DFT results

orthorhombic MgHgSeTe (Pmm2, no. 25), neutral Te antisite on the Se site, supercell of 32 atoms
functional: GW (G0W0@PBE)
theoretical max. energy gap near EF: 0.951 eV
theoretical HOMO-LUMO energy gap ΔEHL: 0.951 eV

orthorhombic YPS (Pnma, no. 62), Te replacing S (site 2 of 2), substituted fraction x = 1/16
functional: r²SCAN
theoretical max. energy gap near EF: 0.465 eV
theoretical HOMO-LUMO energy gap ΔEHL: 0.465 eV

orthorhombic Al7As4Sb3 (Imm2, no. 44), neutral H in an interstitial position, supercell of 70 atoms
functional: optB86b-vdW
theoretical max. energy gap near EF: 0.891 eV
theoretical HOMO-LUMO energy gap ΔEHL: 0.000 eV
expt.: Al7As4Sb3 (alloy, F-43m): band gap = 1.64 eV (film, photocurrent spectrum)

monoclinic MgGaSnN3 (Cc, no. 9)
functional: r²SCANh
theoretical max. energy gap near EF: 2.404 eV
theoretical HOMO-LUMO energy gap ΔEHL: 2.404 eV

4H-PbI2, Bi replacing Pb, 12.5% Bi doping
functional: rev-vdW-DF2
remark: doubtful: the moment doesn't fit the electron count, so bands are partly filled on this k-mesh
theoretical max. energy gap near EF: 1.770 eV
theoretical HOMO-LUMO energy gap ΔEHL: 0.000 eV
expt.: PbI2 (P63mc): band gap = 2.44 eV (nanostructure, 27 nm, band-edge photoluminescence peak wavelength)

cubic BaSi2, Zn replacing Si, substituted fraction x = 1/32
functional: r²SCAN
theoretical max. energy gap near EF: 0.200 eV
theoretical HOMO-LUMO energy gap ΔEHL: 0.200 eV
expt.: undoped BaSi2 (orthorhombic): band gap = 1.3 eV (polycrystal, resistivity vs temperature)

orthorhombic Cd3ZnSTe3 (Amm2, no. 38), neutral Zn antisite on the Cd site (next to 1 S and 3 Te), supercell of 32 atoms
functional: HSE06
theoretical max. energy gap near EF: 0.844 eV
theoretical HOMO-LUMO energy gap ΔEHL: 0.844 eV

rhombohedral CsLaIn2Br6 (R3, no. 146)
functional: PBE0
theoretical max. energy gap near EF: 4.198 eV
theoretical HOMO-LUMO energy gap ΔEHL: 4.198 eV

trigonal Mg3Zn3Se4Te2 (P3m1, no. 156)
functional: HISS
theoretical max. energy gap near EF: 2.278 eV
theoretical HOMO-LUMO energy gap ΔEHL: 2.278 eV

Mg2VO3 (C2/m)
functional: PBEsol+U
theoretical max. energy gap near EF: 1.469 eV
theoretical HOMO-LUMO energy gap ΔEHL: 1.469 eV

tetragonal Cu2ZnSnS4 (I-4, no. 82), Mo replacing Sn, substituted fraction x = 1/5
functional: r²SCAN+rVV10
theoretical max. energy gap near EF: 0.622 eV
theoretical HOMO-LUMO energy gap ΔEHL: 0.622 eV

wolframite-type InVO4 (P2/c, no. 13), Al replacing In, substituted fraction x = 1/4
functional: r²SCANh
theoretical max. energy gap near EF: 2.802 eV
theoretical HOMO-LUMO energy gap ΔEHL: 2.802 eV